At the r2SCAN+D3(BJ) level, GaBNSb (P-6m2) (remark: doubtful) shows a cell length c of 7.233 Å.

Measurements on AgF2 (Pbca) find a = 5.073, b = 5.529, c = 5.813 Å (diffraction, on the paper's own axes). At the r2SCAN+D3(BJ) level, orthorhombic silver difluoride (remark: doubtful) shows a cell length c of 5.564 Å.